DFT results

lanthanum hafnium arsenide (LaHfAs) (space group P4/nmm) by r2SCAN => ΔH_f -1.03 eV/atom
lead germanide (Pb₇Ge₉) (space group P3m1), in the Sn₇Ge₉ lattice by r2SCAN => D(E) averaged from about 0.4 eV below to about 0.4 eV above E_F 0.203 states/eV per atom
Y4Hf3ZrBi4 (space group C2/m) by MS-PBEl (remark: doubtful: it includes the strain energy of another functional's geometry) => ΔH_f -0.58 eV/atom
Lu2Mn3NiGe4 (space group C222) by PBEsol => bulk modulus K 132 GPa
Sr2Sn (space group Fm-3m) by r2SCAN => bulk modulus K 27 GPa
LuSi₂TaO₈ (space group I4̄) by PET-OMAD-S (machine-learned potential) => bulk modulus K 215 GPa
barium phosphide (Ba₅P₄) (space group Cmce) by r2SCAN => longest Ba bond length in the first coordination shell 4.021 Å
WPtAl intermetallic (space group P4/nmm) by PBEsol => intrinsic resistivity at 300 K 13.5 uOhm cm
InGa₃As₃Sb (space group Pm) by HSE06 => ΔH_f -0.34 eV/atom
WMoPt₂ intermetallic (space group Pmm2) by LDA (VWN) => calculated band gap 0.00 eV
SrPdAl₃ intermetallic (space group Fmm2) by AM05 => D(E) averaged from about 0.4 eV below to about 0.4 eV above E_F 0.463 states/eV per atom
2H-Ag by HSE12 => mean atomic volume 17.8 A^3/atom; vs experiment: volume 17.81 Å³/atom (diffraction)